[BLYP] sapphire (aluminum(III) oxide) (remark: of the electrons alone, at long wavelengths): refractive index = 1.79, optical anisotropy Δn = 0.00849; vs lab value: refractive index 1.767 (corundum, ceramic, at 532 nm, prism coupling), size of the birefringence 0.008 (corundum, single crystal, visible)